r²SCAN gives Mg17Ba2 [R-3m] a magnetization M of 0.00 μB/atom.

r2SCAN+rVV10 predicts that ordered Cd0.5Zn0.5SnN2 [Pmn21] has a magnetization M of 0.00 μB/atom.

r²SCAN predicts that GeO2 [Pnma] has a magnetization M of 0.00 μB/atom.

HSE06 gives CsAlTe2 [C2/c] a magnetization M of 0.00 μB/atom.

r²SCAN gives GaHgPt2 [P4/mmm] a magnetization M of 0.00 μB/atom.

r²SCAN gives ZrGe2 [Fddd] a magnetization M of 0.00 μB/atom.

r²SCAN gives Bi2Sn2Al2Nb3Ti9K [C2/m] (remark: the magnetic order is undecided) a magnetization M of 0.00 μB/atom.

r2SCAN+U predicts that PdMnTeO6 [P312] has a magnetization M of 0.00 μB/atom.

r²SCAN gives MnLi14N5 [Cmmm] a magnetization M of 0.00 μB/atom.

MS2 gives In2Au4Na [I4/mmm] a magnetization M of 0.00 μB/atom.

r²SCAN predicts that AuCaC4 [P6/mmm] has a magnetization M of 0.00 μB/atom.

r2SCAN+U predicts that NiMgSiO4 olivine has a magnetization M of 0.00 μB/atom.

r2SCAN+rVV10 gives TaBi12O20 [I23] a magnetization M of 0.00 μB/atom.

HSE06 predicts that Ga2SiSe [I-42d] has a magnetization M of 0.00 μB/atom.

r2SCAN+rVV10 gives AuCs3I2 [P-3m1] a magnetization M of 0.00 μB/atom.

r²SCAN predicts that FePrB4 [Pbam] (remark: 4f moments left out) has a magnetization M of 0.33 μB/atom.

r2SCAN+U gives orthorhombic NiGdO3 (remark: the magnetic order is undecided) a magnetization M of 1.60 μB/atom. As measured, it has a saturation moment per atom of 1.5 μB (powder, in a saturating field, 2 K, magnetization to 14 T).

r2SCAN+rVV10 predicts that Nb4O5 [P42/nmc] has a magnetization M of 0.00 μB/atom.

r²SCAN gives WSi2O7 [Pmma] a magnetization M of 0.00 μB/atom.

r2SCAN+rVV10 predicts that In13Cd2Pt8LiCs [P4/nmm] has a magnetization M of 0.00 μB/atom.

r2SCAN+U predicts that Mo5Fe4CoSr10O30 [P-1] has a magnetization M of 0.00 μB/atom.

HSE06 gives Zn4PS2I [I-4] a magnetization M of 0.00 μB/atom.

r2SCAN+U+rVV10 predicts that Cu4URuV6O24 [P21/c] has a magnetization M of 0.22 μB/atom.

HSE06 predicts that Cu3YGd12O24 [P-1] (remark: the magnetic order is undecided) has a magnetization M of 0.00 μB/atom.

r²SCAN gives HfZr6Se8 [Fm-3m] a magnetization M of 0.00 μB/atom.

r2SCAN+rVV10 gives Sc2TeSe2 [Fddd] a magnetization M of 0.00 μB/atom.

r2SCAN+rVV10 gives VCuKRbTe4 [P2/c] a magnetization M of 0.00 μB/atom.

r²SCAN predicts that Ga5ZnHf [P4/mmm] has a magnetization M of 0.00 μB/atom.

r²SCAN predicts that Ta36TlSi17C18 [P-6m2] has a magnetization M of 0.00 μB/atom.

r²SCAN gives Ti9C6Bi2 [Cm] (remark: the magnetic order is undecided) a magnetization M of 0.05 μB/atom.

r²SCAN gives AgRhMn2 [P4/mmm] a magnetization M of 0.00 μB/atom.

HSE06 predicts that ScYK2Se4 [P2/m] has a magnetization M of 0.00 μB/atom.